Calculated properties

With DFT-r2SCAN, we obtain for Hf$_{2}$CuPdAl$_{2}$ (space group No. 12) a density of states within about 0.2 eV of the Fermi energy of 0.909 states/eV per atom.
When FePt (P4/mmm) is measured, the ordered moment is 2.8 μB (for Fe, by neutron diffraction, on a bulk sample). With DFT-HSE06, we obtain for L10 iron platinum (space group No. 123) (+1% uniaxial strain along [100]) a density of states within about 0.2 eV of the Fermi energy of 0.420 states/eV per atom, a spin polarization ratio near the Fermi energy of -50.11 %, a largest local spin magnetic moment μ$_{spin}$ of 3.504 Bohr magnetons, an energy relative to the unstrained structure of 1.077 meV atom⁻¹ and a longitudinal stress in uniaxial tension (+) or compression (−) of 2.118 GPa.
Calculations on ordered Cd$_{0.5}$Zn$_{0.5}$PbAs$_{2}$ (space group No. 82) with DFT-PBEsol yield a density of states within about 0.2 eV of the Fermi energy of 0.085 states/eV per atom.
Calculations on ordered Zn$_{2}$Ga$_{0.5}$Al$_{0.5}$ (space group No. 47) with DFT-r2SCAN yield a density of states within about 0.2 eV of the Fermi energy of 0.263 states/eV per atom, a Drude ħω_p (rms average over x, y and z) of 10.32 eV and a ρ$_{0λ}$ averaged over transport directions of 7.449 10⁻¹⁶ Ω m².